{"formula": "YFe4Al8", "sg": "I4/mmm", "case": "biaxial ε∥ = -1.6%, (001) plane", "xc": "PET-OMat-S (machine-learned potential)", "volume [Å³ per atom]": 14.2}
{"formula": "Cd3In2GeO8", "sg": "Cm", "xc": "GGA-PBEsol", "volume [Å³ per atom]": 13.6}
{"formula": "Li3La", "sg": "Fm-3m", "xc": "WC", "volume [Å³ per atom]": 25.7}
{"formula": "C15 CaAl2", "xc": "rSCAN", "density of states within about 0.2 eV of the Fermi level [states/eV per atom]": 0.408}
{"formula": "ordered Ta0.6Nb0.4C", "sg": "C2/m", "case": "+2.4% equibiaxial strain in (001), other strain components zero", "xc": "SCAN", "density of states within about 0.2 eV of the Fermi level [states/eV per atom]": 0.333}
{"formula": "ScGaAl2N4", "sg": "P3m1", "xc": "DFT-LDA", "volume [Å³ per atom]": 11.4}
{"formula": "Fe2MnPt3Ni2", "sg": "Cmmm", "xc": "SevenNet-0 (machine-learned potential)", "shear modulus (Hill average) [GPa]": 44.89, "Young's modulus (Hill average) [GPa]": 112.0, "Poisson's ratio (Hill average)": 0.248, "longitudinal speed of sound in a polycrystal [km/s]": 3.091, "transverse speed of sound in a polycrystal [km/s]": 1.790, "elastic Debye temperature [K]": 252.3}
{"formula": "Na2PdC2", "sg": "P-3m1", "case": "+2.4% biaxial strain in the (0001) plane, other dimensions held", "xc": "PET-OMat-S (machine-learned potential)", "energy relative to the unstrained cell [meV/atom]": 4.201, "mean in-plane stress, positive in tension [GPa]": 1.413}
{"formula": "CuCo", "sg": "P-3m1", "xc": "GGA-PBE", "formation energy [eV per atom]": 0.06}
{"formula": "SnGeTi2O8", "sg": "Pmmm", "case": "+1.6% uniaxial strain along [001]", "xc": "HSE", "calculated band gap [eV]": 3.04}
{"formula": "LaCuOSe", "sg": "P4/nmm", "case": "+1% uniaxial deformation along [100]", "xc": "HSE", "calculated band gap [eV]": 2.66, "experimental value": "unstrained LaCuOSe (P4/nmm): band gap = 2.8 eV (direct)"}
{"formula": "ScAlO3", "sg": "R3c", "xc": "MACE-MPA-0 (machine-learned potential)", "volume [Å³ per atom]": 10.0, "experimental value": "ScAlO3 (Pnma): volume = 9.30 Å³/atom (293 K, diffraction)"}
{"formula": "InAl2GaPAs3", "sg": "Pm", "case": "biaxial ε∥ = +1.5%, (001) plane", "xc": "MS2", "energy relative to the unstrained cell [meV/atom]": 4.950, "mean in-plane stress, positive in tension [GPa]": 2.232}
{"formula": "Ba2LaRuO6", "sg": "P-1", "case": "+2% uniaxial deformation along [100]", "xc": "GGA-PBEsol", "longest distance from Ru to its first shell of neighbours [Å]": 1.955, "mean transverse strain [%]": -0.923}
{"formula": "Hf3Nb3C5", "sg": "Cm", "case": "-3% biaxial strain in the (100) plane", "xc": "GGA-PBE", "volume [Å³ per atom]": 12.4}
{"formula": "HfZrN2", "sg": "P4/mmm", "case": "+1% biaxial strain in the (001) plane", "xc": "MS2", "volume [Å³ per atom]": 11.9}